Na4O5Te (space group P-1, no. 2) by MACE-MPA-0 (machine-learned potential) → volume 13.0 Å³/atom; vs measured: volume = 11.88 Å³/atom (diffraction)
GaLiSTe (space group Fmmm, no. 69), at a pressure of 1 GPa by DFT-r2SCAN → volume 20.5 Å³/atom
BiNbO6Pb2 (space group P4/mmm, no. 123) by MACE-MPA-0 (machine-learned potential) → volume 15.7 Å³/atom
Mg3O8Zn5 (space group Amm2, no. 38) by vdW-DF2 → volume 13.5 Å³/atom
C2NbTa (space group Pm, no. 6) by DFT-PBEsol → volume 11.8 Å³/atom
B2NP (space group R3m), +2% biaxial strain in the (0001) plane by SevenNet-0 (machine-learned potential) → volume 9.0 Å³/atom
4H-Ge (space group P63/mmc) by DFT (LDA) → volume 22.7 Å³/atom; vs measured: Ge (Fd-3m): volume = 22.64 Å³/atom (298 K, diffraction)
KLaZrTiO6 (space group P2/m), at 6 GPa by DFT-PBEsol → volume 12.4 Å³/atom
tetragonal O3SnSr (space group I4/mcm, no. 140), under biaxial strain of +1.5% in the (100) plane by rigid-ion Morse (force field) → volume 13.6 Å³/atom; vs measured: unstrained O3SnSr (Pnma): volume = 13.07 Å³/atom (diffraction)
PdPtSi4Ti2 (space group Pm, no. 6) by DFT-PBEsol → volume 15.2 Å³/atom
Al2Ni (space group P-3m1, no. 164), under biaxial strain of +1.5% in the (0001) plane by MS2 → volume 13.8 Å³/atom
SnGe3Se4 (space group Pm), +1% uniaxial strain along [100] by rev-vdW-DF2 → volume 24.6 Å³/atom
AlGaNSb (space group Pmm2, no. 25) by PBE+D3(BJ) → volume 18.4 Å³/atom
In2SSe2 (space group P-3m1) by PET-OMat-S+D3(BJ) (machine-learned potential) → volume 24.4 Å³/atom
GeSi3Sn2 (space group I-4m2, no. 119) by MACE-MPA-0 (machine-learned potential) → volume 25.5 Å³/atom
Ba3P (space group P63/mcm, no. 193), at a pressure of 4 GPa by DFT (LDA) → volume 33.2 Å³/atom